{"formula": "RbNbCl6", "sg": "R-3", "xc": "r2SCAN+rVV10", "volume [Å³/atom]": 26.8}
{"formula": "NH4YbCl3", "sg": "R3", "xc": "DFT-r2SCAN", "volume [Å³/atom]": 17.2}
{"formula": "ScCoB4", "sg": "Pbam", "xc": "DFT-r2SCAN", "volume [Å³/atom]": 8.6}
{"formula": "CsAg2PSe4", "sg": "I222", "xc": "r2SCAN+rVV10", "volume [Å³/atom]": 28.5}
{"formula": "Co3Ga", "sg": "Immm", "xc": "DFT-r2SCAN", "volume [Å³/atom]": 11.5}
{"formula": "Li2Ag4P6O18·2H2O", "sg": "P-1", "measured": "volume = 11.97 Å³/atom (diffraction)", "xc": "DFT-r2SCAN", "volume [Å³/atom]": 12.0}
{"formula": "ZrNi12B6", "sg": "R-3m", "xc": "DFT-r2SCAN", "volume [Å³/atom]": 9.6}
{"formula": "TiGaAl2", "sg": "P4/mmm", "xc": "DFT-r2SCAN", "volume [Å³/atom]": 15.3}
{"formula": "LaScAs2", "sg": "R-3m", "xc": "DFT-r2SCAN", "volume [Å³/atom]": 24.9}
{"formula": "Ca6Zn2N", "sg": "P21/c", "xc": "DFT-r2SCAN", "volume [Å³/atom]": 27.9}
{"formula": "NiAu4Zn5", "sg": "P4/mmm", "xc": "DFT-r2SCAN", "volume [Å³/atom]": 14.8}
{"formula": "ScCo4Sn", "sg": "F-43m", "xc": "DFT-r2SCAN", "volume [Å³/atom]": 13.9}
{"formula": "Ti2CoNiIr2Al2", "sg": "P-4m2", "xc": "DFT-r2SCAN", "volume [Å³/atom]": 13.5}
{"formula": "ScAl2", "sg": "P63/mmc", "xc": "DFT-r2SCAN", "volume [Å³/atom]": 18.0}
{"formula": "YAgZnGa2", "sg": "I-4m2", "xc": "DFT-r2SCAN", "volume [Å³/atom]": 18.8}
{"formula": "Zr6Bi2P", "sg": "P-62m", "xc": "DFT-r2SCAN", "volume [Å³/atom]": 22.1}
{"formula": "Zr2TiNi2Pd2As4", "sg": "Pm", "xc": "DFT-r2SCAN", "volume [Å³/atom]": 16.7}
{"formula": "Ba2CdIrO6", "sg": "Fm-3m", "xc": "DFT-r2SCAN", "volume [Å³/atom]": 14.5}
{"formula": "NaCoF6", "sg": "R-3m", "xc": "r2SCAN+U", "volume [Å³/atom]": 11.9}
{"formula": "AgTcCl6", "sg": "C2/m", "xc": "r2SCAN+rVV10", "volume [Å³/atom]": 23.8}
{"formula": "Ti3Mo2Rh", "sg": "P4/mmm", "xc": "DFT-r2SCAN", "volume [Å³/atom]": 15.3}
{"formula": "LaCo4Zn8", "sg": "I4/mmm", "xc": "DFT-r2SCAN", "volume [Å³/atom]": 14.5}
{"formula": "Sc6PdAs2S3", "sg": "C2/m", "xc": "DFT-r2SCAN", "volume [Å³/atom]": 19.0}
{"formula": "KTl2UBr8", "sg": "P2/m", "xc": "r2SCAN+rVV10", "volume [Å³/atom]": 39.2}
{"formula": "Rh2SnBi", "sg": "P21/c", "xc": "DFT-r2SCAN", "volume [Å³/atom]": 19.6}
{"formula": "NaLiWCl6", "sg": "P-31c", "xc": "r2SCAN+U", "volume [Å³/atom]": 23.8}
{"formula": "CaPt2ZnAl", "sg": "I-4m2", "xc": "DFT-r2SCAN", "volume [Å³/atom]": 18.6}
{"formula": "TaNb2W", "sg": "P4/mmm", "xc": "DFT-r2SCAN", "volume [Å³/atom]": 17.4}
{"formula": "LaIrZnGe2", "sg": "I-4m2", "xc": "DFT-r2SCAN", "volume [Å³/atom]": 19.0}
{"formula": "Pr5NiPb3", "sg": "P63/mcm", "xc": "DFT-r2SCAN", "volume [Å³/atom]": 30.7}
{"formula": "Y3Pt4Ga7", "sg": "C2/m", "xc": "DFT-r2SCAN", "volume [Å³/atom]": 18.2}
{"formula": "K3LiP2O7", "sg": "C2221", "xc": "DFT-r2SCAN", "volume [Å³/atom]": 14.4}